{"compound": "Nb2VAu2", "space_group": "I4/mmm", "method": "HSE", "remark": "without LO-TO splitting", "highest Γ-point phonon frequency [cm-1]": 290}
{"compound": "Nb₄HgAlC₂ (niobium mercury aluminum carbide)", "space_group": "No. 187", "method": "PET-OMat-S (machine-learned potential)", "remark": "without LO-TO splitting", "highest Γ-point phonon frequency [cm-1]": 636}
{"compound": "Au₄BSi", "space_group": "No. 12", "method": "GGA-PBEsol", "remark": "without LO-TO splitting", "highest Γ-point phonon frequency [cm-1]": 562}
{"compound": "Fr₂NiH₄ (francium nickel hydride)", "space_group": "No. 139", "method": "GGA-PBEsol", "remark": "without LO-TO splitting", "highest Γ-point phonon frequency [cm-1]": 1840}
{"compound": "Pd3Ni5", "space_group": "Cmmm", "method": "EAM (force field)", "remark": "without LO-TO splitting", "highest Γ-point phonon frequency [cm-1]": 266}
{"compound": "Sr₂HfPbO₆ (strontium hafnium lead oxide)", "space_group": "No. 146", "method": "r²SCAN", "remark": "doubtful; without LO-TO splitting", "highest Γ-point phonon frequency [cm-1]": 744}
{"compound": "urea phase I (CH₄N₂O)", "system": "at a pressure of 2 GPa", "lab value": "CH4N2O (P-421m): highest zone-centre phonon = 3453 cm⁻¹ (film, FTIR transmission)", "method": "HSE06+D3", "remark": "without LO-TO splitting", "highest Γ-point phonon frequency [cm-1]": 3632}
{"compound": "B₂O₆ScV", "space_group": "No. 148", "method": "PET-OMat-S (machine-learned potential)", "remark": "without LO-TO splitting", "highest Γ-point phonon frequency [cm-1]": 1175}
{"compound": "HfPdCdAl", "space_group": "F-43m", "method": "HISS", "remark": "without LO-TO splitting", "highest Γ-point phonon frequency [cm-1]": 220}
{"compound": "Ge₂Pb₅Sn₃", "space_group": "No. 44", "method": "PET-MAD-S 1.6 (machine-learned potential)", "remark": "without LO-TO splitting", "highest Γ-point phonon frequency [cm-1]": 201}
{"compound": "intermetallic PdNi₂", "space_group": "No. 12", "method": "EAM (force field)", "remark": "without LO-TO splitting", "highest Γ-point phonon frequency [cm-1]": 265}
{"compound": "tetragonal CHN", "system": "at a pressure of 2 GPa", "method": "rVV10", "remark": "without LO-TO splitting", "highest Γ-point phonon frequency [cm-1]": 3128}
{"compound": "C₄P₈SiSn", "space_group": "No. 215", "method": "PET-OMat-S (machine-learned potential)", "remark": "without LO-TO splitting", "highest Γ-point phonon frequency [cm-1]": 1313}
{"compound": "Fe7Co3PdNi3", "space_group": "P4mm", "method": "r²SCAN", "remark": "doubtful: it relaxed to a cell whose proportions differ from the given one's by over 8%; without LO-TO splitting", "highest Γ-point phonon frequency [cm-1]": 291}
{"compound": "Bi₄In₄S₃Se₈Te", "space_group": "No. 6", "method": "PET-MAD-S 1.6+D3(BJ) (machine-learned potential)", "remark": "without LO-TO splitting", "highest Γ-point phonon frequency [cm-1]": 263}
{"compound": "intermetallic Co₂Sn₃", "space_group": "No. 194", "method": "PET-OMat-S (machine-learned potential)", "remark": "without LO-TO splitting", "highest Γ-point phonon frequency [cm-1]": 199}
{"compound": "TaWZr₂C₄ (tantalum tungsten zirconium carbide)", "space_group": "No. 166", "method": "PET-MAD-S 1.6 (machine-learned potential)", "remark": "without LO-TO splitting", "highest Γ-point phonon frequency [cm-1]": 654}
{"compound": "CaWSe₄ (calcium tungsten selenide)", "space_group": "No. 88", "method": "GGA-PBEsol", "remark": "without LO-TO splitting", "highest Γ-point phonon frequency [cm-1]": 311}
{"compound": "intermetallic BaSrPb", "space_group": "No. 129", "method": "HISS", "remark": "without LO-TO splitting", "highest Γ-point phonon frequency [cm-1]": 133}
{"compound": "PbNb₆O₁₆ (lead niobium oxide)", "space_group": "No. 38", "method": "MACE-MPA-0 (machine-learned potential)", "remark": "without LO-TO splitting", "highest Γ-point phonon frequency [cm-1]": 842}
{"compound": "AlAs₃Ga₃Sb", "space_group": "No. 156", "method": "GFN1-xTB (tight binding)", "remark": "without LO-TO splitting", "highest Γ-point phonon frequency [cm-1]": 316}
{"compound": "intermetallic Ta₂Co₃Cu", "space_group": "No. 166", "method": "PET-OMat-S (machine-learned potential)", "remark": "without LO-TO splitting", "highest Γ-point phonon frequency [cm-1]": 381}
{"compound": "Au2GaAl2", "space_group": "Cmc21", "method": "r²SCAN", "remark": "without LO-TO splitting", "highest Γ-point phonon frequency [cm-1]": 302}
{"compound": "CdB2C8N8", "space_group": "P-3m1", "method": "PET-MAD-S 1.6+D3(BJ) (machine-learned potential)", "remark": "without LO-TO splitting", "highest Γ-point phonon frequency [cm-1]": 2194}
{"compound": "Sr₂FeWSe₆ (strontium iron tungsten selenide)", "space_group": "No. 225", "method": "PET-OMat-S (machine-learned potential)", "remark": "without LO-TO splitting", "highest Γ-point phonon frequency [cm-1]": 250}
{"compound": "intermetallic Pt₃Pd₂Cu", "space_group": "No. 164", "method": "PET-OMat-S (machine-learned potential)", "remark": "without LO-TO splitting", "highest Γ-point phonon frequency [cm-1]": 232}
{"compound": "hcp cadmium", "space_group": "No. 194", "method": "GGA-PBEsol", "remark": "doubtful: it relaxed to a cell whose proportions differ from the given one's by over 8%; without LO-TO splitting", "highest Γ-point phonon frequency [cm-1]": 118}
{"compound": "HfSnSe₄ (hafnium tin selenide)", "space_group": "No. 164", "system": "under biaxial strain of +1% in the (0001) plane", "method": "optB88-vdW", "remark": "without LO-TO splitting", "highest Γ-point phonon frequency [cm-1]": 241}
{"compound": "ZrFePb₂O₆ (zirconium iron lead oxide)", "space_group": "No. 225", "method": "SevenNet-0 (machine-learned potential)", "remark": "without LO-TO splitting", "highest Γ-point phonon frequency [cm-1]": 651}
{"compound": "Mg₆SSe₆Sn", "space_group": "No. 160", "method": "SevenNet-0 (machine-learned potential)", "remark": "without LO-TO splitting", "highest Γ-point phonon frequency [cm-1]": 293}
{"compound": "intermetallic MnCo₂Ni", "space_group": "No. 123", "method": "GGA-PBEsol", "remark": "not the ground state; doubtful; without LO-TO splitting", "highest Γ-point phonon frequency [cm-1]": 293}
{"compound": "C₁₆H₂₂O₈", "space_group": "No. 2", "method": "HSE06+D3(BJ)", "remark": "doubtful: the cell isn't fully relaxed; without LO-TO splitting", "highest Γ-point phonon frequency [cm-1]": 3195}